{"formula": "cubic TiRuAl2", "sg": "F-43m", "case": "(001) plane strained biaxially by -1.2%", "xc": "DFT-HSE06", "calculated min. direct gap [eV]": 0.856}
{"formula": "hexagonal Sc3Pb", "sg": "P6_3/mmc", "xc": "DFT-PBEsol", "mean atomic volume [Å3/atom]": 22.7}
{"formula": "zinc-blende MgTe", "case": "uniaxially strained by +2.4% along [001]", "expt.": "unstrained MgTe (F-43m): band gap 3.5 eV (quoted in the Experimental column of Table 1)", "xc": "DSH", "calculated min. direct gap [eV]": 3.651}
{"formula": "10H-ZnS", "case": "(11-20) plane strained biaxially by -0.75%", "expt.": "unstrained ZnS (10-layer polytype, P63mc): volume 19.76 Å³/atom (diffraction)", "xc": "DFT-r2SCAN", "mean atomic volume [Å3/atom]": 19.4}
{"formula": "orthorhombic LaTiC", "sg": "Pmmn", "case": "fixed LaScC cell", "xc": "HSE12s", "calculated band gap [eV]": 0.00}
{"formula": "LaHI2", "sg": "P63/mmc", "xc": "HSE06+D3(BJ)", "calculated min. direct gap [eV]": 3.940, "hole effective mass m_h* harmonically averaged over directions [m_e]": 2.041}
{"formula": "cubic SrCu4Ag", "sg": "F-43m", "case": "fixed SrPd4Ag cell", "xc": "optB88-vdW", "mean density of states in a window of roughly ±0.2 eV centred on E_F [states/eV per atom]": 0.509}
{"formula": "hexagonal CaAuBi", "sg": "P6_3mc", "xc": "DFT (LDA)", "mean density of states in a window of roughly ±0.2 eV centred on E_F [states/eV per atom]": 0.163}
{"formula": "wurtzite ZnO", "case": "uniaxially strained by -1% along [1-100]", "xc": "optB88-vdW", "lowest ω_opt(Γ) (< 0 if imaginary) [1/cm]": 92.47}
{"formula": "GaSiCN", "sg": "P3m1", "xc": "DFT-HSE06", "calculated band gap [eV]": 4.17}
{"formula": "orthorhombic Ti3Mn3Ir2RhSn3", "sg": "Imm2", "xc": "DFT-PBEsol", "mean atomic volume [Å3/atom]": 14.6}
{"formula": "orthorhombic SbInO3", "sg": "Pna2_1", "xc": "SCAN+rVV10", "remark": "doubtful: it includes the strain energy of another functional's geometry", "E_f [eV per atom]": -1.60}
{"formula": "tetragonal SrRh2SiAs", "sg": "I4mm", "xc": "DFT (LDA)", "mean density of states in a window of roughly ±0.2 eV centred on E_F [states/eV per atom]": 0.538}
{"formula": "tetragonal InGa2P3", "sg": "I-4m2", "case": "+2.4% biaxial strain parallel to (001), zero out-of-plane strain", "xc": "DFT-HSE06", "calculated band gap [eV]": 1.73}
{"formula": "monoclinic Sc6NiRu2Ir3", "sg": "C2/m", "xc": "DFT-PBEsol", "mean density of states in a window of roughly ±0.4 eV centred on E_F [states/eV per atom]": 0.350}
{"formula": "orthorhombic Nb3Pd", "sg": "Cmmm", "xc": "v2-sregTM", "calculated band gap [eV]": 0.00}